PBE+U gives orthorhombic K2MnGe2O6 (space group No. 20) a formation energy per atom of -2.16 eV atom⁻¹. r2SCAN predicts that a 2D sheet of TaSe2 has a DOS within ~0.2 eV of E_F of 0.782 states/eV per atom. PBE0 gives tetragonal perovskite SrHfO3 a calculated VBM–CBM gap of 6.46 eV. Measurements on SrHfO3 (cubic perovskite, Pm-3m) find a band gap of 6.1 eV. r2SCAN+rVV10 predicts that trigonal ordered InSe0.5S0.5 (space group No. 156) (at 4.5 GPa) has a conduction-band effective mass of 0.13 m0. PET-OMat-S (machine-learned potential) gives tetragonal Sr2TiCrO6 (space group No. 123) an elastic modulus C44 of 107.9 GPa, a ν (Hill average) of 0.254, an aggregate compressional wave velocity V_P of 7.377 km s⁻¹, an isotropic aggregate V_S of 4.237 km s⁻¹ and a Debye characteristic temperature from elastic data of 612.5 K. PET-OMAD-S+D3(BJ) (machine-learned potential) gives tetragonal CdSc2S4 (space group No. 82) a formation energy per atom of -1.38 eV atom⁻¹. LDA gives tetragonal MoFe2Al (space group No. 139) a DOS within ~0.4 eV of E_F of 0.870 states/eV per atom and a largest local magnetic moment (spin contribution) of 0.725 Bohr magnetons. TASK predicts that tetragonal NaMnAs (space group No. 129) ((110) biaxial strain, ε = -2.4%) has a conduction-band effective mass of 1.62 m0. GW (G₀W₀@PBE) gives trigonal HgTe (space group No. 154) (at 1 GPa) a calculated direct gap E_g,dir of 1.093 eV. In experiments on HgTe (F-43m) at ambient pressure, the band gap is 0 eV (a semimetal, at an unstated temperature). r2SCAN gives orthorhombic IrMoO5 (space group No. 38) ((001) biaxial strain, ε = -0.8%) a maximum distance from Ir to its first-shell neighbors of 2.056 Å and a lattice strain perpendicular to the (001) planes of 0.346 %. PBE+D3(BJ) predicts that ZnSnN2 (space group R3m) has a shear modulus (VRH average) of 58.71 GPa, a Young's modulus (Voigt–Reuss–Hill average) of 152.8 GPa, an elastic modulus C11 of 235.6 GPa, an elastic modulus C12 of 98.47 GPa, an elastic modulus C13 of 63.48 GPa and an elastic modulus C33 of 231.5 GPa. SevenNet-0 (machine-learned potential) gives cubic CeO (space group No. 225) ((111) biaxial strain, ε = -0.5%) a lowest q = 0 optical phonon frequency ν_opt (minus sign if imaginary) of 252.4 cm⁻¹.